Calculated properties

PBEsol+D3 predicts that C<sub>38</sub>H<sub>22</sub> (P2<sub>1</sub>/c, No. 14) (at 2 gigapascals) has a theoretical bandgap of 1.19 eV.
DD-RSH-CAM predicts that LiIn5S4Se4 (P-42m) (+2% uniaxial strain along [110]) has a theoretical bandgap of 2.34 eV.
r2SCAN gives BaPt2BiSb (P21/m) a theoretical bandgap of 0.00 eV.
GLLB-SC predicts that chalcopyrite InCuTe<sub>2</sub> (ε_[001] = -2.25%, uniaxial) has a theoretical bandgap of 0.67 eV. Experiment gives unstrained InCuTe2 (I-42d) a band gap of 0.93 eV (polycrystal, 295 K, diffuse reflectance).
SCAN+rVV10 predicts that BiIn<sub>2</sub>Sb (P-4m2, No. 115) has a theoretical bandgap of 0.00 eV.
PBEsol gives ordered Ta<sub>0.75</sub>Nb<sub>0.25</sub>Ru (I4/mmm, No. 139) a theoretical bandgap of 0.00 eV.
OFR2 predicts that MoBaAsO<sub>6</sub> (P-31c, No. 163) has a theoretical bandgap of 0.00 eV.
HSE06 gives Pt<sub>6</sub>PdRuGe<sub>4</sub> (Pm, No. 6) a theoretical bandgap of 0.00 eV.
rVV10 gives C<sub>20</sub>F<sub>14</sub>N<sub>4</sub> (P-1, No. 2) (at 3 gigapascals) a theoretical bandgap of 1.45 eV.
rev-vdW-DF2 gives I-WCu<sub>2</sub>S<sub>4</sub> (I-42m, No. 121) a theoretical bandgap of 1.44 eV. Experiment gives it an optical gap of 2.1 eV (roughly, at an unstated temperature, by diffuse reflectance, on a powder).
HSE06 gives ordered AgCl<sub>0.5</sub>I<sub>0.5</sub> (P3m1, No. 156) (ε_[11-20] = +0.5%, uniaxial) a theoretical bandgap of 1.65 eV.
evGW@r2SCAN predicts that ZnPb<sub>3</sub>Se<sub>3</sub>Te (Pm, No. 6) has a theoretical bandgap of 1.50 eV.
HSE06 gives Cr<sub>2</sub>MnO<sub>8</sub> (P-3, No. 147) (120° spin-spiral state) a theoretical bandgap of 2.87 eV.
rVV10 predicts that Re<sub>2</sub>Nb<sub>2</sub>S<sub>7</sub>Te (Pm, No. 6) (under uniaxial strain of +1.5% in the [010] direction, other dimensions fixed) has a theoretical bandgap of 0.26 eV.
rSCAN gives CdPb<sub>4</sub>Se<sub>2</sub>Te<sub>3</sub> (R3m, No. 160) a theoretical bandgap of 0.59 eV.
rev-vdW-DF2 predicts that ordered Sn<sub>0.4</sub>Ge<sub>0.6</sub>Se (R-3m, No. 166) has a theoretical bandgap of 0.00 eV. Measurements on Sn0.4Ge0.6Se (Pnma) find a band gap of 1.05 eV (nanostructure, diffuse reflectance).
HSE06@PBE gives Ga<sub>6</sub>PAs<sub>5</sub> (Cm, No. 8) (-2% (010) biaxial strain) a theoretical bandgap of 1.56 eV.
BLYP predicts that BiSnIn<sub>2</sub>Au (P3m1, No. 156) (+1.5% (0001) biaxial strain) has a theoretical bandgap of 0.00 eV.
PBEsol gives Sn<sub>2</sub>CsBr<sub>5</sub> (I4/mcm, No. 140) (ε_[110] = +3%, uniaxial) a theoretical bandgap of 2.25 eV. Measurements on unstrained Sn2CsBr5 (I4/mcm) find an optical gap of 3.3 eV (powder, diffuse reflectance).
PBEsol+DMFT gives SnRhHf (Pnma, No. 62) a theoretical bandgap of 0.00 eV.
GW (G₀W₀@HSE06) gives Mg2Zn6SeSTe6 (#8) (fixed Cd2Zn6SeSTe6 cell) a theoretical bandgap of 2.59 eV.
LDA gives Ti5Ir4Al (P4/mmm) a theoretical bandgap of 0.00 eV.
LDA gives C24H16S2 (P21/c) (at 1.5 GPa) a theoretical bandgap of 1.63 eV.
r2SCAN predicts that CdCoRhTa (I-4m2, No. 119) has a theoretical bandgap of 0.00 eV.